Simulation summary

Formula	Symmetry	experiment	Functional	Average volume per atom [Å^3/atom]
HoPtIn	#189	-	r2SCAN	21.3
Al₂GeS	#122	-	r2SCAN+rVV10	21.7
ordered MgTe₀.₇₅Se₀.₂₅	#215	-	r2SCAN+rVV10	31.4
AcAs	#225	-	HSE06	33.2
BaCdBi₂	#139	-	r2SCAN+rVV10	33.4
Mg₃₂Rh₃₁PbSi₃₂	#8	-	PBEsol	15.3
sulvanite-type Cu3TaS4	P-43m	-	r2SCAN	20.7
PrMnSi	#129	-	r2SCAN	21.4
Rb₂TeCl₄	#123	-	r2SCAN+rVV10	33.6
Ru3Si	P4/mmm	-	PBEsol	12.9
ordered Mg₀.₂₅Hg₀.₂₅Cd₀.₅Te	#121	-	r2SCAN+rVV10	34.3
double perovskite LiLa₂TaO₆	-	-	r2SCAN	12.9
AgHf₈Zr₇O₃₂	#1	-	r2SCAN	11.3
B2 HfOs	-	volume 16.99 Å³/atom (diffraction)	r2SCAN	17.1
xenotime-type ScAsO₄	-	-	r2SCAN	11.5
CuGaSnS₄	#82	-	r2SCAN+rVV10	21.5
Ca3SnN	Pm-3m	-	r2SCAN	23.3
Cs₂Mg₃SnP₄	#8	-	r2SCAN+rVV10	27.6
BaSeF₆	#1	-	r2SCAN	15.0
kravtsovite (PdAg₂S)	-	-	r2SCAN	17.4
Mg₇Tl₅	#65	-	r2SCAN	23.6
Fe₂Co₂Al	#166	-	r2SCAN	11.4
Ca₄ReN₄	#2	-	r2SCAN	15.3
B33 TiNi	-	TiNi (P21/m): volume 13.64 Å³/atom (diffraction)	r2SCAN	13.5